Calculated properties

[CAM-B3LYP] AlIn4As2Sb3 (Cm) (remark: doubtful: it includes the strain energy of another functional's geometry): ΔE_mix vs. Cm In5As2Sb3 and Cm Al5As2Sb3 = 10.88 meV atom⁻¹
[DFT-PBEsol] rhombohedral Ti2Cr2C3 (R-3m): near-Fermi-level density of states (DOS, window half-width ≈ 0.2 eV) = 0.742 states/eV per atom
[DFT-r2SCAN] tetragonal Hf3Si2 (P4/mbm), Fe_Hf (6-fold site), substitution level 1/18: substitutional energy = 2.48 eV
[PBE0-1/3] Ba2Cu2HfS5 (C2/m), neutral S vacancy (next to 1 Cu), 30-atom cell: calculated largest energy gap near the Fermi level = 1.899 eV, calculated HOMO-LUMO energy gap ΔEHL = 1.899 eV
[sX-LDA] ZnAlPS, (11-20) film, thickness: approx. 13 Å, indexing: ordered cell, substitution: As for outermost P: electron affinity (EA) = 4.18 eV
[WC] monoclinic Zn2WO4 (C2/c) (remark: doubtful): average electron effective mass = 0.71 m0
[DFT (LDA)] rhombohedral magnesium hexafluorotitanate (R-3), Sb_Ti, substitution level 1/4: M_tot per cell = 1 μB, largest on-site spin moment = 0.649 μB
[DFT-r2SCAN] monoclinic Y2Cu2O5 (C2/m): formation enthalpy = -2.42 eV/atom; vs observed: Y2Cu2O5 (Pna21): formation enthalpy = -2210 kJ/mol (powder, 298.15 K)
[r2SCAN+SOC] cubic MgTiIrAl (F-43m), (110) surface plane, 13.1 Å thick film: specific surface energy = 1.91 J/m2
[DFT-PBEsol] monoclinic Mg6Ag5Sn (C2/m), Va_Mg^{×} (14-fold site), 24-atom host supercell: near-Fermi-level density of states (DOS, window half-width ≈ 0.4 eV) = 0.310 states/eV per atom
[SOGGA] tetragonal Ca3La4 (I4/mmm), (101) surface plane, 3.7 Å thick film (remark: doubtful: it includes the strain energy of another functional's geometry): specific surface energy = 0.75 J/m2
[HISS+SOC] monoclinic NbSe2Br2 (C2/m), sheet, 1 layer thick: calculated bandgap energy = 2.51 eV